When Ag<sub>2</sub>CoY<sub>3</sub> (space group P4/mmm, tetragonal) is calculated with r2SCAN, the volume is 22 Å³/atom.
We ran MACE-MPA-0+D3(BJ) (machine-learned potential) on BrClIY (space group P-1, triclinic) (uniaxial strain ε = -0.5% along [010]) and found that its volume is 31 Å³/atom.
We ran PBEsol on N<sub>2</sub>Na<sub>2</sub>Ti (space group P-3m1, trigonal) and found that its volume is 15 Å³/atom.
When IrSn (space group Cmcm, orthorhombic) is calculated with r2SCAN, the volume is 19 Å³/atom. In experiments on IrSn (P63/mmc), the volume is 19.05 Å³/atom (diffraction).
When AlIn<sub>6</sub>P<sub>5</sub>Sb<sub>2</sub> (space group R3m, rhombohedral) is calculated with PBEsol, the volume is 27 Å³/atom.
When NiAs-type beryllium selenide (external pressure of 8 GPa) is calculated with HSE06, the volume is 14 Å³/atom.
When B<sub>4</sub>Fe<sub>3</sub>Mn (space group Pmm2, orthorhombic) is calculated with r2SCAN (remark: doubtful), the volume is 8 Å³/atom.
When MoPd<sub>9</sub>Ta<sub>2</sub> (space group P4/mmm, tetragonal) ((001)-plane biaxial strain: +3.6%) is calculated with EAM (force field), the volume is 16 Å³/atom.
When Al<sub>3</sub>BInN<sub>5</sub> (space group Cm, monoclinic) is calculated with r2SCAN, the volume is 10 Å³/atom.
We ran r2SCAN on BaFeO<sub>6</sub>ScSr (space group F-43m, cubic) (remark: not the ground state) and found that its volume is 12 Å³/atom.
We ran PET-OMat-S (machine-learned potential) on AlNi<sub>6</sub>Ti (space group Pmm2, orthorhombic) and found that its volume is 12 Å³/atom.
We ran r2SCAN on CHfNbSi (space group P-3m1, trigonal) and found that its volume is 15 Å³/atom.